First-principles data

- NaMg2InSe4 (Aem2): PBEsol ΔEf -0.95 eV atom⁻¹
- InGa3AlSb5 (Cm): PBEsol (remark: doubtful: it relaxed to a cell whose proportions differ from the given one's by over 8%; without LO-TO splitting) highest Γ-point phonon frequency 316 1/cm
- Pb3SnTi2O9 (P4/mmm), at 1.5 GPa: r2SCAN calculated Eg (direct) 2.108 eV
- CaLiGa3 (I-4m2), ε_[100] = -4.5%, uniaxial: PBEsol volume per atom 18.6 Å³/atom
- Mo2RhNi (P4/mmm): OFR2 calculated energy gap 0.00 eV
- A15 niobium-tin, ε_[001] = +1.6%, uniaxial: MACE-MPA-0 (machine-learned potential) total energy per atom referenced to zero strain 2.632 meV per atom, uniaxial stress (tension positive) 2.768 GPa
- Mg2In2Se3Te2 (P-3m1): PET-OMat-S+D3(BJ) (machine-learned potential) (remark: without LO-TO splitting) highest Γ-point phonon frequency 297 1/cm
- CrWN2 (Pmm2), +0.8% biaxial strain in the (001) plane: AM05 DOS within ~0.2 eV of EF 0.646 states/eV per atom, average Fermi velocity 3.284 10⁵ m/s
- molybdenum trichloride (Pm-3m): BEEF-vdW (remark: doubtful: a missing or small moment may come from starting with too little spin, or none) DOS within ~0.2 eV of EF 1.383 states/eV per atom, average Fermi velocity 3.272 10⁵ m/s
- gallium phosphide (Pa-3): PBEsol bulk modulus 81 GPa; vs measured: GaP (F-43m): bulk modulus 88 GPa (293 K)
- ZrVCu2Ga4 (P4mm), ε_[100] = +3%, uniaxial: HSE06 DOS within ~0.2 eV of EF 0.392 states/eV per atom, total energy per atom referenced to zero strain 6.201 meV per atom, uniaxial stress (tension positive) 4.340 GPa
- La3SO3 (R-3): r2SCAN calculated Eg (direct) 0.562 eV
- TaW2B4 (Immm), +2.25% shear, axes [100] and [010]: PET-MAD-S 1.6 (machine-learned potential) total energy per atom referenced to zero strain 3.807 meV per atom, τ 5.483 GPa
- ZrSi3C2Ge2 (P-4m2): PBEsol DOS within ~0.2 eV of EF 0.344 states/eV per atom
- Mn3AuN (P-4m2), -3% equibiaxial strain in (110): r2SCAN ε⊥ (normal to the (110) plane) 2.583 %
- HfMnC (P-62m), -2.4% biaxial strain in the (0001) plane: r2SCAN lattice parameter a 5.961 Å, unit cell dimension c 3.123 Å, ρ_calc 12.72 g cm⁻³, average nearest-neighbor distance ⟨dNN⟩ 2.254 Å, smallest first-neighbour distance of manganese 2.122 Å, longest center-to-vertex distance in the Mn coordination polyhedron 2.623 Å
- molybdenum monoarsenide (Cmcm), in the unit cell of NbAs: r2SCAN average nearest-neighbor distance ⟨dNN⟩ 2.596 Å, mean first-shell distance at the Mo site 2.678 Å
- Sr2CuWO6 (C2/m): HSE06 maximum atom-resolved spin moment 0.774 μ_B; vs measured: Sr2CuWO6 (I4/m): ordered moment 0.57 μB (for Cu, 3 K, high-flux neutron powder diffraction)
- W4Cr9 (R-3m), -1.6% equibiaxial strain in (0001): PBEsol volume per atom 12.5 Å³/atom
- SrNbF6 (Fm-3m): r2SCAN Voigt–Reuss–Hill shear modulus 18.38 GPa, polycrystalline Young's modulus (Hill) 49.47 GPa, elastic stiffness constant C11 143.8 GPa, elastic stiffness constant C12 8.48 GPa, elastic stiffness constant C44 4.41 GPa, Voigt-Reuss-Hill Poisson ratio ν_VRH 0.346
- YAlI (P-3m1): RPA@r2SCAN ΔEf -1.12 eV atom⁻¹
- TiMo3V2N6 (P3m1): r2SCAN ρ_calc 7.601 g cm⁻³, average nearest-neighbor distance ⟨dNN⟩ 2.107 Å, lattice parameter a 2.827 Å, unit cell dimension c 16.46 Å, mean distance between the titanium site and the 6 closest atoms 2.118 Å
- Y3TaS7 (Cmcm): HSE06 (remark: doubtful: it includes the strain energy of another functional's geometry) ΔEf -1.80 eV atom⁻¹
- Mg2Cu3ZnO6 (Pm): rev-vdW-DF2 ΔEf -1.55 eV atom⁻¹